First-principles data

K12SiTe3F10 (space group Im-3m) / HSE06 hybrid DFT / theoretical minimum direct band gap: 3.46 eV / theoretical E_g (with SOC): 3.25 eV / crystallographic density D_x: 2.91 g/cc / decomposition energy (negative if stable): 12 meV per atom
Gd2MoO6 (space group I41/acd) / HSE06 hybrid DFT / theoretical minimum direct band gap: 3.87 eV [experimental value: Gd2MoO6 (C2/c): band gap 3.28 eV (powder, absorption edge from reflection spectrum)]
Hg4Zn3BeSe8 (space group P1) / r2SCAN+rVV10 / theoretical minimum direct band gap: 0.73 eV
Ag beta-alumina (AgAl11O17) / HSE06 hybrid DFT / theoretical minimum direct band gap: 5.21 eV
LiCu3AlSbO6 (space group P312) / HSE06 hybrid DFT / theoretical minimum direct band gap: 2.58 eV / theoretical E_g (with SOC): 2.51 eV
Cs9Ag3As2I6 (space group R-3m) / HSE06 hybrid DFT / theoretical minimum direct band gap: 2.59 eV / theoretical E_g (with SOC): 2.25 eV
SrO (space group P63/mmc) / HSE06 hybrid DFT / theoretical minimum direct band gap: 4.97 eV [experimental value: SrO (NaCl type, Fm-3m): smallest direct gap 5.79 eV (single crystal, 2 K, direct gap at X point)]
Cd2(PO4)F (space group Pnnm) / HSE06 hybrid DFT / theoretical minimum direct band gap: 4.29 eV / theoretical E_g (with SOC): 4.29 eV / crystallographic density D_x: 4.66 g/cc / decomposition energy (negative if stable): 61 meV per atom
SrLaInSiO6 (space group R3) / HSE06 hybrid DFT / theoretical minimum direct band gap: 5.21 eV
SnGeO3 (space group R-3) / HSE06 hybrid DFT / theoretical minimum direct band gap: 4.04 eV / theoretical E_g (with SOC): 3.28 eV
KC3H3O4N2·H2O (space group Pnnm) / HSE06 hybrid DFT / theoretical minimum direct band gap: 4.89 eV
Ba6La2Al3IrO15 (space group Cmc21) / HSE06 hybrid DFT / theoretical minimum direct band gap: 4.12 eV / theoretical E_g (with SOC): 3.88 eV
Th2SnO5 (space group P21/m) / HSE06 hybrid DFT / theoretical minimum direct band gap: 2.70 eV
wurtz-stannite Cu2FeSiS4 / HSE06 hybrid DFT / theoretical minimum direct band gap: 2.61 eV
CaMgGe2O6 (space group C2/c) / HSE06 hybrid DFT / theoretical minimum direct band gap: 5.29 eV
Cs2Na2SnSi11As10P2 (space group Pm) / HSE06 hybrid DFT / theoretical minimum direct band gap: 1.96 eV
α-Sr2V2O7 (space group P-1) / HSE06 hybrid DFT / theoretical minimum direct band gap: 5.10 eV [experimental value: band gap 2.97 eV (powder, UV-visible absorption edge)]
Ag3PSe4 (space group Pmn21) / HSE06 hybrid DFT / theoretical minimum direct band gap: 1.31 eV / theoretical E_g (with SOC): 1.31 eV / crystallographic density D_x: 5.50 g/cc / decomposition energy (negative if stable): -21 meV per atom
YAgTe2 (space group P3m1) / HSE06 hybrid DFT / theoretical minimum direct band gap: 2.41 eV
SrCa3Ga4Al2O12(O2) (space group Cm) / HSE06 hybrid DFT / theoretical minimum direct band gap: 4.67 eV / theoretical E_g (with SOC): 4.61 eV / crystallographic density D_x: 3.40 g/cc / decomposition energy (negative if stable): 33 meV per atom
Na2Sr7O8 (space group P-3m1) / HSE06 hybrid DFT / theoretical minimum direct band gap: 4.32 eV
Ag5GaSi2O8 (space group P-4) / HSE06 hybrid DFT / theoretical minimum direct band gap: 2.48 eV / theoretical E_g (with SOC): 1.88 eV
Zn6PtO8 (space group C2/m) / HSE06 hybrid DFT / theoretical minimum direct band gap: 2.91 eV / theoretical E_g (with SOC): 2.70 eV / crystallographic density D_x: 6.60 g/cc / decomposition energy (negative if stable): 49 meV per atom
In2TiO5 (space group Cmcm) / HSE06 hybrid DFT / theoretical minimum direct band gap: 4.52 eV